First-principles data

ordered Mg<sub>0.25</sub>Zn<sub>0.75</sub>O in Cm, +3% biaxial strain in the (001) plane / rigid-ion Morse (force field) / volume: 12 Å³/atom
Zn2SSe in P3m1 / Stillinger-Weber (force field) / volume: 21 Å³/atom
In2CO in P4/mmm / DFT (PBE) / volume: 14 Å³/atom
NiAs-type PdSb / DFT (PBEsol) / volume: 20 Å³/atom; vs lab value: volume 20.10 Å³/atom (diffraction)
FeNiO<sub>2</sub> in P3m1, -1.2% biaxial strain in the (0001) plane / SevenNet-0 (machine-learned potential) / volume: 10 Å³/atom
FeCo<sub>2</sub>Ni<sub>3</sub> in P4mm / MACE-MPA-0 (machine-learned potential) / volume: 11 Å³/atom
ordered PbTe<sub>0.5</sub>S<sub>0.5</sub> in P-4m2 / BLYP / volume: 45 Å³/atom
ordered Hf<sub>0.5</sub>Zr<sub>0.5</sub>O<sub>2</sub> in Pc, +2.25% uniaxial strain along [001] / PET-OMat-S (machine-learned potential) / volume: 12 Å³/atom
GeSi<sub>2</sub>O<sub>6</sub> in C222, -1% uniaxial strain along [001] / rigid-ion Morse (force field) / volume: 15 Å³/atom
SiO2 in I-4m2, +1.5% biaxial strain in the (100) plane / non-SCC DFTB (tight binding) / volume: 20 Å³/atom; vs lab value: unstrained SiO2 (P3221): volume 12.58 Å³/atom (298 K, diffraction)
zinc-blende ZrC in F-43m / PET-MAD-S 1.6 (machine-learned potential) / volume: 16 Å³/atom; vs lab value: ZrC (Fm-3m): volume 12.98 Å³/atom (298 K, diffraction)
tetragonal PbTiO<sub>3</sub>, -1.6% biaxial strain in the (110) plane / PET-MAD-S 1.6 (machine-learned potential) / volume: 13 Å³/atom; vs lab value: unstrained PbTiO3 (P4mm): volume 12.63 Å³/atom (diffraction)
Cu<sub>2</sub>GaAlO<sub>4</sub> in P-3m1, +1% uniaxial strain along [0001] / DFT (PBEsol) / volume: 10 Å³/atom
In<sub>2</sub>Cu in Fm-3m / PET-OMat-S (machine-learned potential) / volume: 22 Å³/atom
CuGaC in F-43m / DFT (r2SCAN) / volume: 11 Å³/atom
SiC in P-6m2 / non-SCC DFTB (tight binding) / volume: 12 Å³/atom; vs lab value: SiC (24-layer polytype, R3m): volume 10.37 Å³/atom (diffraction)
Ti<sub>4</sub>CN<sub>3</sub> in R-3m / SevenNet-0 (machine-learned potential) / volume: 10 Å³/atom
wurtzite ZnS, started as wurtzite / PET-OMat-S+D3(BJ) (machine-learned potential) / volume: 19 Å³/atom; vs lab value: volume 19.81 Å³/atom (diffraction)
BaSrZrSnO6 in F-43m, +2% biaxial strain in the (001) plane / DFT (PBE) / volume: 15 Å³/atom
TiO<sub>2</sub> in P4<sub>2</sub>/nmc / DFT (PBE) / volume: 10 Å³/atom; vs lab value: TiO2 (P42/mnm): volume 10.39 Å³/atom (diffraction)
ZrNbN<sub>2</sub> in P4/mmm, -0.75% uniaxial strain along [100] / PET-MAD-S 1.6 (machine-learned potential) / volume: 11 Å³/atom
Li<sub>2</sub>Pt<sub>7</sub>Pd<sub>7</sub> in Cm, -0.8% biaxial strain in the (010) plane / DFT (PBE) / volume: 15 Å³/atom
WTiO4 in Cmmm / DFT (PBE) / volume: 11 Å³/atom
Ti<sub>2</sub>Ag in I4/mmm, -1% biaxial strain in the (001) plane / PET-OMat-S (machine-learned potential) / volume: 17 Å³/atom